{"formula": "LiBiH6", "sg": "P312", "xc": "MS2", "DOS within ~0.2 eV of E_F [states/eV per atom]": 0.112}
{"formula": "Al2In", "sg": "C2/m, monoclinic", "xc": "DFT-r2SCAN", "DOS within ~0.2 eV of E_F [states/eV per atom]": 0.404, "average electron speed at the Fermi level [10⁵ m/s]": 12.28}
{"formula": "Ag4PtCu", "sg": "C2/m, monoclinic", "xc": "DFT (LDA)", "DOS within ~0.2 eV of E_F [states/eV per atom]": 0.321, "modulus of rigidity (Hill average) [GPa]": 43.47, "modulus of elasticity (Hill average) [GPa]": 120.0, "Poisson's ratio ν_H in the Hill approximation": 0.380, "v_L (polycrystal) [km s⁻¹]": 4.208, "v_t (polycrystal) [km s⁻¹]": 1.853}
{"formula": "Sc3SeO2", "sg": "Immm, orthorhombic", "xc": "HISS+SOC", "DOS within ~0.2 eV of E_F [states/eV per atom]": 0.457}
{"formula": "InSn2", "sg": "Fmmm", "xc": "DFT-PBEsol", "DOS within ~0.2 eV of E_F [states/eV per atom]": 0.502, "average electron speed at the Fermi level [10⁵ m/s]": 11.96}
{"formula": "CaF2-type NiSi2", "case": "(110) biaxial strain, ε = -0.75%", "experimental value": "unstrained NiSi2 (Fm-3m): plasma energy = 4.6 eV (Drude fit to optical constants)", "xc": "DFT-r2SCAN", "DOS within ~0.2 eV of E_F [states/eV per atom]": 0.271, "average electron speed at the Fermi level [10⁵ m/s]": 6.552, "direction-averaged ω_p [eV]": 5.353, "(ρλ)_avg over directions [10⁻¹⁶ Ω m²]": 13.71, "strain energy [meV per atom]": 1.395, "average of the two in-plane principal stresses (tension taken as positive) [GPa]": -2.318}
{"formula": "Zr4PdZn", "sg": "P4/mmm", "xc": "r2SCAN+SOC", "DOS within ~0.2 eV of E_F [states/eV per atom]": 0.661}
{"formula": "CuPtMg2", "sg": "Cmmm, orthorhombic", "case": "lattice fixed to that of Mg2PtPd", "xc": "r2SCAN+SOC", "DOS within ~0.2 eV of E_F [states/eV per atom]": 0.318}